First-principles data

1. AgRb5O2Te [P4/mmm]: OFR2 calculated widest gap near the Fermi level 1.265 eV, calculated gap between filled and empty levels 1.265 eV
2. AlGa6P3As4 [Cm], neutral P vacancy (site 1 of 3), supercell size: 42 atoms, reference: pure elements: PET-OMat-S (machine-learned potential) formation energy 3.08 eV
3. Ni7Pt2FeMn2 [Cmmm], neutral Pt vacancy, supercell of 24 atoms: HSE06 hybrid DFT largest spin moment on one atom 4.104 μB
4. NiMg2O4 [Imma]: WC calculated gap between filled and empty levels 0.000 eV
5. RuMo8 [I4/mmm], neutral Mo vacancy (next to 6 Mo and 2 Ru), supercell of 27 atoms: r2SCAN meta-GGA density of states within about 0.4 eV of the Fermi level 0.730 states/eV per atom
6. Zn3Cd3S4Se2 [Cm]: PET-OMat-S (machine-learned potential) shear modulus (Hill average) 22.39 GPa, Young's modulus (Hill average) 59.17 GPa, Poisson's ratio (Hill average) 0.321, longitudinal speed of sound in a polycrystal 4.254 km/s, transverse speed of sound in a polycrystal 2.183 km/s, elastic Debye temperature 251.9 K
7. Zn4Au8FeMn3 [Pm-3m]: MS2 magnetic moment 0.96 μB/atom
8. HfZr3O8 [C222], neutral Hf interstitial, 36-atom cell: AK13 (remark: doubtful: a label or description may not fit the structure that was computed) calculated widest gap near the Fermi level 3.020 eV, calculated gap between filled and empty levels 0.682 eV
9. Zn2Ge3O8, thin (100)-oriented layer, ca. 10 Å thick, in the ordered crystal's own setting, outermost Zn sites occupied by Cu: r2SCAN meta-GGA largest spin moment on one atom 0.662 μB
10. PdLaGe2Si, thin (100)-oriented layer, ca. 11 Å thick, in the ordered crystal's own setting, outermost La sites occupied by Pr: DFT (PBEsol) magnetic moment 0.18 μB/atom
11. Ta3Ti3Si4 [C2], Sb-on-Si substitution (site 3 of 3), substitution level 1/12: HSE06 hybrid DFT density of states within about 0.4 eV of the Fermi level 0.268 states/eV per atom
12. Ti2ZnO [Cmcm]: r2SCAN meta-GGA volume 12.5 Å³/atom
13. Hf2SSe3 [Pmn21], two-dimensional (2D) nanosheet, layer count 3: HISS calculated smallest direct gap 1.622 eV, hole mass (harmonic mean over directions) 0.215 m_e [experimental value: bulk Hf2SSe3 (alloy, P-3m1): band gap = 1.35 eV (300 K, optical absorption edge)]
14. Cu6Pt [R-3]: PET-OMat-S (machine-learned potential) elastic constant C44 39.81 GPa, highest zone-centre vibration of the computed cell 222.0 cm⁻¹, Poisson's ratio (Hill average) 0.360, longitudinal speed of sound in a polycrystal 4.487 km/s, transverse speed of sound in a polycrystal 2.095 km/s, elastic Debye temperature 303.0 K
15. InRhLa(10-10) surface [P-62m], 6.5-Å-thick slab: r2SCAN meta-GGA work function 2.77 eV
16. AlGaCa6(100) surface [I4/mmm], 10.5-Å-thick slab: r2SCAN meta-GGA mean distance to the nearest neighbour 3.275 Å, distance between the film's outermost nuclei 8.088 Å, shortest distance between two atoms 3.062 Å
17. alpha-PbO2-type SnO2 [Pbcn]: r2SCAN meta-GGA (remark: doubtful) hole mass (harmonic mean over directions) 2.242 m_e
18. In3RhIr2Mg3 [P-62m]: SevenNet-0 (machine-learned potential) lowest optical phonon at the zone centre (negative if imaginary) 41.79 cm⁻¹
19. Fe3Co4NiB4 [Cmm2], Ag substituting for Fe (next to 4 B, 8 Co, 1 Fe and 2 Ni), 1 in 9: r2SCAN meta-GGA substitution energy 2.76 eV
20. Ni2Fe3 [Pmna]: HSE06 hybrid DFT (remark: doubtful: it includes the strain energy of another functional's geometry) formation energy -0.05 eV/atom
21. Al5P4Sb [Cm]: DFT (PBEsol) hole mass (harmonic mean over directions) 0.339 m_e, shear modulus (Hill average) 41.38 GPa, Young's modulus (Hill average) 105.5 GPa, Poisson's ratio (Hill average) 0.275, Vickers hardness (empirical estimate) 6.248 GPa
22. Cu2LiCsBr4 [I222], neutral Cu vacancy, supercell of 32 atoms: SOGGA11-X largest spin moment on one atom 0.727 μB
23. Zn5S2SeTe2 [Cm]: DFT (PBEsol) shear modulus (Hill average) 28.57 GPa, Young's modulus (Hill average) 74.30 GPa, Poisson's ratio (Hill average) 0.300, longitudinal speed of sound in a polycrystal 4.377 km/s, transverse speed of sound in a polycrystal 2.338 km/s
24. PbBrI(100) surface [Pnma], 8.7-Å-thick slab: HSE06 hybrid DFT calculated band gap 3.44 eV
25. radium oxide (RaO) [P63/mmc]: HSE06 hybrid DFT calculated band gap 3.33 eV
26. CdNaAs [Pnma]: PBEsol+D3(BJ) (remark: doubtful: it includes the strain energy of another functional's geometry) formation energy -0.35 eV/atom
27. W2Ta3N5 [P-6m2], neutral Ta-on-W antisite, supercell size: 40 atoms, reference: pure elements: r²SCAN+SOC (remark: doubtful: the cell isn't fully relaxed) formation energy -2.74 eV
28. HfTi2Ni2Si3 [Pm], neutral Ni-on-Ti antisite (9-fold site), 32-atom cell: r2SCAN meta-GGA mean outward shift of the defect site's first shell of neighbours -0.037 Å, largest shift of a host atom 0.196 Å
29. SnTi4SiN2 [P-6m2], As-on-N substitution, substitution level 1/8: DFT (PBEsol) density of states within about 0.4 eV of the Fermi level 0.603 states/eV per atom
30. Ga3InTe2Se2 [Cm]: rev-vdW-DF2 (remark: doubtful: the gap is so narrow that the bands may be crossed or inverted) calculated band gap 0.14 eV
31. PdRh7 [Fm-3m], In-on-Pd substitution, substitution level 1/4: DFT (PBEsol) substitution energy -0.63 eV
32. CdCs2AsH(100) surface [P21/m], 21.7-Å-thick slab: r2SCAN meta-GGA surface energy 0.10 J/m2